Simulation summary

[DFT-r2SCAN] Al₃AgTh₂ [P6/mmm]: mean atomic volume = 23.3 Å³/atom
[DFT-r2SCAN] Heusler Ga₂CoMn [Fm3̄m]: bulk modulus B0 = 140 GPa
[DFT-PBE] Rh₆Os₃Hf₇Mg₂ [P3̄m1]: E_form = -0.76 eV atom⁻¹
[r2SCAN+rVV10] Re2Te3S [P-1]: E_form = -0.27 eV atom⁻¹
[DFT-PBE] InPdEu [Pnma]: mean atomic volume = 24.1 Å³/atom [experimental value: volume = 23.71 Å³/atom (diffraction)]
[DFT-PBE] GeSi₂O₆ [I2₁2₁2₁]: mass per unit volume = 2.63 g/cc, cohesive energy = 5.89 eV atom⁻¹
[DFT-r2SCAN] TaBeN₂ [P6₃mc]: mass per unit volume = 9.53 g/cc, cohesive energy = 6.44 eV atom⁻¹, N(EF) = 0.44 per eV per atom
[DFT-r2SCAN] CuK₅Sb₂ [R3̄m]: net spin moment = 0.00 μB/atom
[DFT-r2SCAN] CrO2H [R-3m]: mass per unit volume = 4.18 g/cc, energy relative to competing phases = 15 meV per atom, cohesive energy = 4.79 eV atom⁻¹ [experimental value: CrO2H (bracewellite, Pnma): density = 4.286 g/cm³ (calculated from X-ray cell)]
[r2SCAN+U+rVV10] Co2GeO4 [Fd-3m]: E_form = -1.58 eV atom⁻¹
[r2SCAN+U] Fe₃OHF₅ [P1]: largest atomic magnetic moment = 3.48 Bohr magnetons, saturation magnetization = 0.81 T
[DFT-PBE] monoclinic NbAlO₄: mean atomic volume = 12.1 Å³/atom
[DFT-r2SCAN] ZrSrN₂ [R3̄m]: net spin moment = 0.00 μB/atom
[r2SCAN+D4] C₅H₈O₄Se₃ [P1]: mean atomic volume = 12.9 Å³/atom
[DFT-PBE] Be₂LiBS₄ [Pmn2₁]: net spin moment = 0.00 μB/atom
[DFT-PBE] double perovskite IrCeSr₂O₆: E_form = -2.41 eV atom⁻¹
[DFT-r2SCAN] Ir₂Mn [Pnma]: largest atomic magnetic moment = 3.39 Bohr magnetons, saturation magnetization = 0.00 T, spin polarization ratio at the Fermi energy (absolute value) = 0.0 %, FM stabilisation energy against the most favourable competing order = -270 meV per magnetic atom
[r2SCAN+U] CsFeO2 [Pnma]: largest atomic magnetic moment = 3.66 Bohr magnetons, saturation magnetization = 0.00 T, FM stabilisation energy against the most favourable competing order = -357 meV per magnetic atom [experimental value: CsFeO2 (Pbca): ordered moment = 3.9 μB (for Fe, neutron powder diffraction)]
[DFT-r2SCAN] GdYB8 [Cmmm]: computed band-gap energy = 0.00 eV
[DFT-r2SCAN] TaMgLiO₄ [Cmcm]: mean atomic volume = 11.5 Å³/atom
[r2SCAN+rVV10] Fe₃Rb₃Cl₁₃ [P2], anion: Cl: hydrolysis energy (forming HCl) = 0.31 eV per H₂O
[DFT-PBE] MnNiSi [P-62m]: net spin moment = 0.99 μB/atom [experimental value: MnNiSi (Pnma): saturation moment per atom = 0.773 μB (300 K, at 20 kOe)]
[r2SCAN linear response] Mn₂Mg₄As₂Te₃ [R3̄m], transition: Néel: θCW (linear response) = -1766 K
[DFT-r2SCAN] GaKO₂ [I4̄2d]: mass per unit volume = 3.88 g/cc, energy relative to competing phases = -137 meV per atom, cohesive energy = 4.36 eV atom⁻¹ [experimental value: GaKO2 (Pbca): density = 3.78 g/cm³]
[r2SCAN+rVV10] MgMoO₆Se [P2₁]: computed band-gap energy = 3.63 eV
[r2SCAN+rVV10] Nb₃TaHf₄O₁₈ [P1], nonmagnetic calculation: E_form = -3.39 eV atom⁻¹
[optB86b-vdW] Lu₂La₂TeSe₅ [Cm]: E_form = -1.90 eV atom⁻¹
[optB86b-vdW] Nd₂N [R3̄m]: mass per unit volume = 7.04 g/cc, energy relative to competing phases = 63 meV per atom, N(EF) = 0.71 per eV per atom
[a Pourbaix diagram (r2SCAN, with tabulated energies of ions and oxides)] double perovskite Ba₂NaIO₆, pH: 7: ΔG_pbx (pH 7, 1.23 V) = 0.13 eV atom⁻¹, dissolved plus gaseous atom fraction on an O- and H-free basis (pH = 7, E = 1.23 V) = 100 %, volume ratio of oxygen-containing solid products to the parent phase at pH 7 and 1.23 V = 0.0
[r2SCAN+rVV10] BiCa₄Br₅ [C2/m]: mass per unit volume = 3.87 g/cc, energy relative to competing phases = 29 meV per atom
[DFT-r2SCAN] orthorhombic NiGe, nonmagnetic calculation: E_form = -0.26 eV atom⁻¹
[r2SCAN+U] InMn₂SbO₆ [R3]: computed minimum direct band gap = 1.17 eV